Computed values

DFT (r2SCAN) run on Na2B8O13 in P2_1/c finished: a-axis lattice constant = 8.364 Å, unit cell dimension b = 17.773 Å, c-axis lattice parameter = 6.496 Å, ∠(a, c) = 97.14 °
DFT (r2SCAN) run on Zn2GeO4 in R-3 finished: formation energy = -1.72 eV/atom
rVV10 run on rock-salt HfC in Fm-3m finished: formation energy = -0.86 eV/atom; vs lab value: formation enthalpy = -55 kcal/mol (cubic face-centered)
BLYP run on GaP finished: volume = 21.9 Å³ per atom; vs lab value: volume = 20.24 Å³/atom (diffraction)